Sr2CoO3 [C2/m], transition: Curie by r2SCAN linear response, Monte Carlo -> Curie temperature by linear response 60 K
CaPb2WO6 [R3] by r2SCAN+rVV10 -> formation energy -2.22 eV/atom
HgTi2Si2N5 [R-3m] by PBEsol -> volume 11.7 Å³/atom
Zr4NiSi [P4/mcc] by r2SCAN -> density 6.59 g/cm³, energy above competing phases 43 meV/atom, cohesive energy 5.87 eV/atom, states at Fermi level 0.76 per eV per atom
PtBi2 [Fm-3m] by r2SCAN+rVV10 -> width of the hyperbolic range of photon energy 0.00 eV, chroma C* 3, lightness L* 75, redness a* -2, yellowness b* -2, least plasma energy over polarisations 5.90 eV
spinel GeSi2N4 by r2SCAN -> density 5.01 g/cm³, energy above competing phases 95 meV/atom, cohesive energy 5.44 eV/atom
K2LiP [Cmcm] by r2SCAN+rVV10 -> volume 28.0 Å³/atom
Lu2PS [P4/mmm] by phonons alone in r2SCAN, at 300 K -> mean free path of electrons at 300 K in r2SCAN 10.8 nm
Na2POS2 [C2/m] by r2SCAN+rVV10 -> net magnetic moment 0.00 μB/atom
TmRuGe [Pnma] by r2SCAN -> volume 18.0 Å³/atom
YZnGe [P-6m2] by r2SCAN -> formation energy -0.75 eV/atom
Ac2Se [P4/nmm] by PBE -> volume 38.1 Å³/atom
ZnAlSbSe [Pmn21] by r2SCAN+rVV10 -> density 4.74 g/cm³, energy above competing phases 19 meV/atom, cohesive energy 3.25 eV/atom
BaSrBiTaO6 [Pc] by HSE06 -> theoretical band gap 3.85 eV
BaBeSi [P-6m2] by r2SCAN -> net magnetic moment 0.00 μB/atom
Ga2GeSe2 [P3m1] by r2SCAN -> mean electron effective mass 0.12 m_e
Lu2Rh [I4/mmm] by r2SCAN -> width of the hyperbolic range of photon energy 0.00 eV, chroma C* 17, lightness L* 74, redness a* 6, yellowness b* 16, least plasma energy over polarisations 4.02 eV
Sn3F8 [C2/m] by r2SCAN -> formation energy -2.55 eV/atom
ZnInSbTe [Pmn2_1] by r2SCAN+rVV10 -> net magnetic moment 0.00 μB/atom
Ba2Sr4N3H3 [Cm] by r2SCAN+rVV10 -> net magnetic moment 0.00 μB/atom
LuMgCo2B8 [Amm2] by PBEsol -> mean linear thermal expansion at 300 K in the full quasi-harmonic approximation by PBEsol 7.2 10⁻⁶/K, share of the other modes' expansion at 300 K that stiffening modes cancel, by PBEsol 0.0 %
RbOCN [Ima2] by r2SCAN+rVV10 -> formation energy -1.11 eV/atom
AgAu3O6 [I41/a] by HSE06 -> theoretical band gap 0.77 eV
BiAsTeS2 [R3m] by r2SCAN+rVV10 -> volume 25.7 Å³/atom
NdTiTaO6 [Pna2_1] by r2SCAN (remark: 4f moments left out) -> net magnetic moment 0.00 μB/atom
Ag2O [I4_1/amd] by r2SCAN -> volume 15.1 Å³/atom; vs lab value: Ag2O (Pn-3m): volume = 17.98 Å³/atom (diffraction)
V2O5 [C2/c] by r2SCAN -> electronic permittivity 7.90; vs lab value: V2O5 (Pmmn): electronic permittivity = 4
L10 CoNi [P4/mmm] by r2SCAN -> largest atomic moment 2.00 μB, magnetisation 1.41 T, size of the spin polarisation at Fermi level 57 %, lead of parallel spins over the best other order 121 meV per magnetic atom; vs lab value: Co0.5Ni0.5 (alloy, fcc, Fm-3m): saturation moment per atom = 1.173 μB (298 K); CoNi (alloy, Fm-3m): ordered moment = 1.8 μB (for Co, neutron diffuse scattering)
NbOBr3 [P-42_1m] by r2SCAN+D4 -> volume 26.8 Å³/atom
PdPb2 [Fm-3m], wavelength: 633, thickness: 10 by PBE, from the optical spectrum -> plasma energy of the free electrons 6.99 eV
GaSe [P-6m2] by rev-vdW-DF2 -> theoretical band gap 0.61 eV; vs lab value: band gap = 2.0 eV (300 K)
KMgP [P4/nmm] by r2SCAN+rVV10 -> Fröhlich coupling α of the electrons 0.86, binding of the electrons' large polaron 30.0 meV, Fröhlich coupling α of the holes 2.01, binding of the holes' large polaron 70.2 meV, mean energy of the longitudinal polar phonons 35 meV, static permittivity behind the polarons 10.0